Compound	Space group	System	Method	Remark	Result	measured
ordered NiP0.5As0.5	P-6m2, No. 187	under biaxial strain of +1% in the (0001) plane	DFT-PBEsol	-	atomic volume 13 A^3/atom	-
LuGa2AlS6	R3	-	revPBE+D3(BJ)	doubtful: it includes the strain energy of another functional's geometry	E_form -1.2 eV/atom	-
scandium silver bromide (ScAgBr4)	P2/m, No. 10	uniaxially strained by -0.8% along [001]	vdW-DF-C09	doubtful	CBM effective mass 1.40 m0	-
siderite (FeCO3)	R-3c	-2% biaxial strain in the (11-20) plane	SevenNet-0 (machine-learned potential)	-	atomic volume 10 A^3/atom	unstrained FeCO3 (R-3c): volume 9.77 Å³/atom (diffraction)
Zn2InAl3O8	R-3m	-	DFT-PBEsol	-	reciprocal of the direction-averaged inverse hole effective mass 1.764 m0	-
tin tungsten oxide (SnWO5)	Pmma, No. 51	under biaxial strain of -1.6% in the (001) plane	DFT-PBE	-	calculated bandgap 0.0 eV	-
nickel silicide (NiSi)	Pmmn, No. 59	uniaxial ε_[001] = -4.5%, ε⊥ = 0	DFT-PBEsol	without LO-TO splitting	ω_max(Γ) 503 cm^-1	NiSi (Pnma): highest zone-centre phonon 398 cm⁻¹ (film, Raman scattering at room temperature)
intermetallic Li2Ni3Ga	R-3m, No. 166	(10-10) plane strained biaxially by +2%, remaining dimensions unchanged	PET-OMat-S (machine-learned potential)	-	E(ε) − E(0) 7.293 meV atom⁻¹; mean biaxial stress (tension positive) 4.289 GPa	-
zirconium aluminum carbide (Zr5Al2C3)	R-3m, No. 166	-	DFT-PBE	-	density 5.461 g/cm3; mean nearest-neighbour distance 2.444 angstrom; length of lattice vector a 3.332 angstrom; c-axis lattice parameter 51.82 angstrom; first-shell ⟨d⟩ at the Zr site 2.316 angstrom	-
RhCoAl2	P4/mmm	-	DFT-PBE	-	N(E) within ~0.2 eV of EF 0.380 states/eV per atom; mean carrier speed at the Fermi energy 3.731 10⁵ m/s; Voigt–Reuss–Hill shear modulus 96.63 GPa; Young's modulus (Voigt–Reuss–Hill average) 247.2 GPa; C11 329.4 GPa; C12 83.33 GPa	-
Pb3S2Se2Sn	Pmmm, No. 47	-	DFT (r2SCAN)	-	lowest zone-center optical phonon frequency (negative if imaginary) -97.70 cm^-1	-
CoAgCu2Al6	P3m1	+1.6% uniaxial strain along [0001]	SevenNet-l3i5 (machine-learned potential)	-	atomic volume 16 A^3/atom	-
sodium arsenide (Na3As)	P63/mmc, No. 194	-	PET-OMAD-S (machine-learned potential)	-	E_form -0.4 eV/atom	formation enthalpy -205.02 kJ/mol (single crystal, 298.15 K)
rutile-type O2Si	-	uniaxially strained by +2.4% along [110]	DFT-PBE	-	avg. transverse strain εT -0.182 %	-
ordered Ge0.5Si0.5O2	P21, No. 4	(001) plane strained biaxially by -1.5%, remaining dimensions unchanged	DFT-PBEsol	-	lowest zone-center optical phonon frequency (negative if imaginary) 67.61 cm^-1	-
intermetallic Co4NiAl5	P4/m, No. 83	under biaxial strain of -2.4% in the (001) plane	DFT-PBEsol	-	calculated bandgap 0.0 eV	-